Calculated properties

Crystal & Symmetry & System & Theory & Remark & Result & measured \\
\hline
tetragonal SiS$_{2}$ & - & pressurized to 3 GPa & HSE06 hybrid DFT & - & volume 20.6 Å³ per atom & SiS2 (I-42d) at ambient pressure: volume 21.34 Å³/atom (diffraction) \\
Pd$_{2}$Co$_{3}$Ge$_{3}$ & P3m1, #156 & - & AM05 & - & net moment 0.25 μB per atom & - \\
Mo2Al3 & I4/mmm & at 1.5 GPa & r2SCAN meta-GGA & - & lattice constant a 3.313 Å; lattice constant c 13.76 Å; density 5.997 g/cm³; mean distance to the nearest neighbour 2.633 Å; shortest distance from Mo to its first shell of neighbours 2.548 Å; longest distance from Mo to its first shell of neighbours 2.907 Å & - \\
IrTa & Cmcm, #63 & - & r2SCAN meta-GGA & - & volume 16.4 Å³ per atom & IrTa (Pmma): volume 15.47 Å³/atom (diffraction) \\
TiZr$_{3}$Sr$_{4}$O$_{12}$ & P4/mmm, #123 & pressurized to 2 GPa & r2SCAN meta-GGA & - & mean electron mass 0.76 electron masses & - \\
Sc3GeN & Pm-3m & at 3 GPa & HSE12 & - & theoretical band gap 0.00 eV & - \\
Ag$_{4}$NiPt$_{5}$ & P4/mmm, #123 & - & SCAN & - & volume 15.2 Å³ per atom & - \\
BaC2 & C2/c & - & DFT (PBEsol) & - & bulk modulus 44 GPa & - \\
HfHg$_{3}$Se$_{2}$Br$_{6}$ & P2$_{1}$/c, #14 & shear strain of +2.25% between the [100] and [010] directions & r2SCAN meta-GGA & - & hole mass (harmonic mean over directions) 1.686 m_e; energy relative to the unstrained cell 0.627 meV/atom; shear stress 0.286 GPa & - \\
SnPb$_{2}$S$_{3}$ & Immm, #71 & - & DFT (PBEsol) & - & volume 25.0 Å³ per atom & - \\
AuNi$_{6}$Pt & P4/mmm, #123 & -0.75% (001) biaxial strain & DFT (PBEsol) & - & density of states within about 0.2 eV of the Fermi level 1.591 states/eV per atom; spin polarisation near the Fermi level -71.89 %; largest spin moment on one atom 0.601 μB; energy relative to the unstrained cell 1.252 meV/atom; mean in-plane stress, positive in tension -2.030 GPa & - \\
Al$_{5}$N$_{3}$As$_{2}$ & C2, #5 & - & DFT (PBEsol) & doubtful & hole mass (harmonic mean over directions) 1.117 m_e & - \\
TiReS4 & P-3m1 & at 2 GPa & DFT-LDA & - & theoretical band gap 0.00 eV & - \\
SbNO & Cc, #9 & - & DD-r²SCANH & - & theoretical smallest direct gap 4.011 eV & - \\
InCu$_{3}$ & Fm$\bar{3}$m, #225 & - & mBEEF & - & volume 13.8 Å³ per atom & - \\
CdNb2O6 & C2/m & - & r2SCAN meta-GGA & - & lattice constant a 9.996 Å; lattice constant b 3.787 Å; lattice constant c 7.058 Å; density 5.427 g/cm³; mean distance to the nearest neighbour 1.904 Å; β of the conventional cell 115.4 ° & CdNb2O6 (Pbcn): density 5.93 g/cm³ (single crystal, 290 K) \\
DyPdCu3Au & R3m & - & MACE-MPA-0 (machine-learned potential) & - & energy of formation -0.42 eV per atom & - \\
delta-WC & - & (11$\bar{2}$0) biaxial strain, ε$_{∥}$ = +1.5%, ε$_{⊥}$ = 0 & r²SCAN+SOC & - & density of states within about 0.2 eV of the Fermi level 0.127 states/eV per atom; energy relative to the unstrained cell 14.68 meV/atom; mean in-plane stress, positive in tension 14.58 GPa & - \\
CuInSi2O6 & R3 & +1% biaxial strain in the (0001) plane, other dimensions held & LAK & - & theoretical smallest direct gap 0.912 eV & - \\
TiHfO$_{4}$ & P$\bar{4}$m2, #115 & - & r2SCAN meta-GGA & - & energy of formation -3.52 eV per atom & TiHfO4 (orthorhombic alpha-PbO2 type, disordered, Pbcn): formation enthalpy -2034 kJ/mol, or -3.513 eV/atom (powder, 298 K, oxide-melt solution calorimetry with tabulated oxide enthalpies) \\
Sr$_{4}$Te$_{3}$S & Pm$\bar{3}$m, #221 & - & SCAN & - & volume 35.3 Å³ per atom & - \\
CdCu$_{2}$SiS$_{4}$ & I$\bar{4}$2m, #121 & - & evGW@r²SCAN & - & theoretical band gap 2.00 eV & CdCu2SiS4 (orthorhombic, Pmn21): band gap 2.45 eV \\
Ca2Pd2Zn & Immm & +1.8% shear strain between [010] and [100] & BLYP & - & density of states within about 0.2 eV of the Fermi level 0.413 states/eV per atom; energy relative to the unstrained cell 0.707 meV/atom; shear stress 0.569 GPa & - \\
CaFeBi2O6 & R3 & - & r2SCAN meta-GGA & - & lattice constant a 5.683 Å; lattice constant c 14.17 Å; density 7.666 g/cm³; mean distance to the nearest neighbour 2.021 Å & - \\
C$_{2}$H$_{4}$O$_{2}$SSe & Pc, #7 & pressurized to 4.5 GPa & HSE06+D3(BJ) & - & lowest optical phonon at the zone centre (negative if imaginary) 42.76 cm⁻¹ & - \\
CuPd$_{5}$ & Cmmm, #65 & - & DFT (PBEsol) & - & volume 14.1 Å³ per atom & - \\
MgAlGaHfO6 & R3 & - & LDA (VWN) & - & theoretical band gap 4.57 eV & - \\
Ga$_{2}$SbNAs$_{2}$ & P3m1, #156 & - & r2SCAN meta-GGA & doubtful: the result may have an error that comes from the set-up or the analysis & mean distance from the Sb site to its first shell of neighbours 2.995 Å & - \\
CrAgP$_{2}$S$_{6}$ & P2/c, #13 & +1.2% uniaxial deformation along [001] & r²SCAN+rVV10 & not the ground state; doubtful & hole mass (harmonic mean over directions) 0.989 m_e & - \\
Ti$_{4}$S$_{2}$Se$_{5}$Te & P3m1, #156 & in the Hf$_{4}$S$_{2}$Se$_{5}$Te lattice & r²SCAN+D3(BJ) & - & mean distance to the nearest neighbour 2.572 Å; mean distance from the Ti site to its 6 nearest neighbours 2.595 Å & - \\
In4Bi3Sb & I4mm & - & MS-B86bl & - & volume 29.8 Å³ per atom & - \\
NbV2Sb & Cmcm & - & r2SCAN meta-GGA & - & theoretical band gap 0.00 eV & - \\